DFT results

| formula | space group | case | expt. | functional | remark | result |
|---|---|---|---|---|---|---|
| Cd4ZnO5 | R-3m | biaxially strained by +1.6% in the (0001) plane | - | PBEsol | - | a-axis lattice constant 3.312 Å; unit cell dimension c 39.60 Å; density 7.882 g/cm³; ⟨d_NN⟩ 2.308 Å; shortest Zn–neighbor distance in the first coordination shell 2.211 Å; maximum first-shell bond length around zinc 2.211 Å |
| In4P3As | Amm2 | shear strain of +4.5% between the [100] and [001] directions | - | r2SCAN0 | - | theoretical minimum direct band gap 1.649 eV |
| SnGeS2 | Pmn21 | - | - | rev-vdW-DF2 | doubtful: the k-points may have missed a band edge, or a crossing of bands | effective mass of electrons 0.25 m₀ |
| Hf8C5 | R-3m | - | - | PBEsol | - | V/N 15.0 Å^3/atom |
| In3GaP4 | Amm2 | biaxially strained by +1.5% in the (001) plane | - | PBEsol | - | effective mass of electrons 0.05 m₀ |
| Zn3O2S | Imm2 | under 3 GPa pressure | - | PBEsol | - | effective mass of electrons 0.12 m₀ |
| Cu2ZnO4 | I41/a | biaxially strained by +1% in the (110) plane | - | PBEsol | - | theoretical VBM–CBM gap 0.00 eV |
| GaY3N4 | P3m1 | - | - | PBE | doubtful | static ε_r 15.1 |
| GeSi2N4 | R3m | at 16 GPa | - | r2SCAN | - | a-axis lattice constant 5.482 Å; unit cell dimension c 13.51 Å; density 5.239 g/cm³; ⟨d_NN⟩ 1.811 Å; shortest N–neighbor distance in the first coordination shell 1.759 Å; maximum first-shell bond length around nitrogen 1.937 Å |
| HfNbSe4 | P2/m | at 4 GPa | - | r2SCAN+D3(BJ) | - | a-axis lattice constant 5.907 Å; unit-cell edge length b 3.539 Å; unit cell dimension c 6.156 Å; density 7.578 g/cm³; ⟨d_NN⟩ 2.595 Å; shortest Se–neighbor distance in the first coordination shell 2.588 Å |
| rhombohedral moly disulfide | - | biaxially strained by +2.25% in the (0001) plane | - | HSE06@PBE | - | theoretical VBM–CBM gap 0.99 eV |
| barium metastannate | Pm-3m | keeping the SrSnO3 lattice | unstrained BaSnO3 (cubic perovskite, Pm-3m): smallest direct gap = 3.57 eV (single crystal, 300 K, STEM-EELS) | RPBE | - | theoretical minimum direct band gap 1.992 eV |
| delta-gallium monoselenide | P63mc | - | volume = 24.41 Å³/atom (diffraction) | PBE+D3(BJ) | - | V/N 24.4 Å^3/atom |
| FeTaO2Te2 | P2/m | - | - | PBEsol | - | net magnetization 0.00 μB per atom |
| VWS2Se2 | - | two-dimensional (2D) nanosheet | - | PBE | - | average DOS within approximately ±0.2 eV of the Fermi level 0.627 states/eV per atom |
| WTiO4 | Cmmm | +1.5% uniaxial strain along [100] | - | PBE | - | average DOS within approximately ±0.2 eV of the Fermi level 0.635 states/eV per atom; strain energy 3.574 meV/atom; σ (uniaxial, tension positive) 7.028 GPa |
| TiSiN2O | Cc | - | - | GW (G₀W₀@PBE) | - | theoretical minimum direct band gap 4.360 eV |
| LiPb2ReO6 | Fm-3m | - | - | rSCAN | - | effective mass of electrons 0.73 m₀ |
| titanium orthosilicate | Cmmm | uniaxially strained by +2.4% along [100] | - | r2SCAN | - | theoretical VBM–CBM gap 1.61 eV |
| Sr2HfSi2O8 | P4bm | - | - | r2SCAN | doubtful: it includes the strain energy of another functional's geometry | formation energy -3.34 eV atom⁻¹ |
| Ge3Si3N8 | Imm2 | biaxially strained by +1.5% in the (001) plane | - | LDA | - | harmonic average of the effective mass of holes over crystal directions 0.747 m₀; strain energy 6.205 meV/atom; average in-plane stress (σ_xx + σ_yy)/2 (tensile > 0) 7.254 GPa |
| TaNbP2 | P3m1 | - | - | PBEsol | doubtful | average DOS within approximately ±0.2 eV of the Fermi level 0.410 states/eV per atom |
| Mg5Zn2O7 | C2/m | +3% biaxial strain in the (100) plane, other dimensions held | - | PBE | doubtful | harmonic average of the effective mass of holes over crystal directions 1.459 m₀ |
| CsPbBrCl2 | P4/mmm | biaxially strained by -2% in the (100) plane | - | r2SCAN | - | effective mass of electrons 0.21 m₀ |